DFT results

When LiHoSe2 (R-3m, no. 166) is calculated with r²SCAN+rVV10, the volume per atom is 22 Å³ per atom.
We ran an estimate of Ce³⁺'s light (PBEsol ΔSCF and a learned potential's force constants, scaled to measurement) on SrY2O4 (Pnma) (site: Sr) and found that its estimated Ce³⁺ 5d–4f photoluminescence (PL) energy is 2.56 eV.